First-principles data

crystal  symmetry  case  theory  remark  result  observed
Sc3Te4  C2/m  -  DFT-PBEsol  -  density of states within about 0.2 eV of the Fermi level 0.509 states/eV per atom  -
C₄H₇BrAtNS₂  Cc  -  DFT-r2SCAN  doubtful  hole mass (harmonic mean over directions) 5.246 m_e  -
A15 Cr₃Pt  -  -  HISS  doubtful: a missing or small moment may come from starting with too little spin, or none  volume 12.1 Å³ per atom  volume = 13.08 Å³/atom (diffraction)
CsZnInCl6  P312  -  DFT-HSE06  -  computed smallest direct gap 5.272 eV; hole mass (harmonic mean over directions) 2.468 m_e  -
PdCu  R-3m  at 9 GPa  DFT-PBEsol  -  reflectance at 589 nm 67.04 %; refractive index at 589 nm 2.119; extinction coefficient at 589 nm 3.998; refractive index at 193 nm 1.189; extinction coefficient at 193 nm 1.673  -
K2BaPtO4  I-4m2  -  DFT-r2SCAN  -  volume 17.4 Å³ per atom  -
C8H6IN  P-1  -  GLLB-SC  -  electron effective mass 3.47 electron masses  -
Mg₄Nb₂S₉ (magnesium niobium sulfide)  P6₃/m  -  MACE-MPA-0+D3(BJ) (machine-learned potential)  -  elastic constant C44 19.32 GPa; Poisson's ratio (Hill average) 0.339; longitudinal speed of sound in a polycrystal 5.819 km/s; transverse speed of sound in a polycrystal 2.871 km/s; elastic Debye temperature 352.0 K  -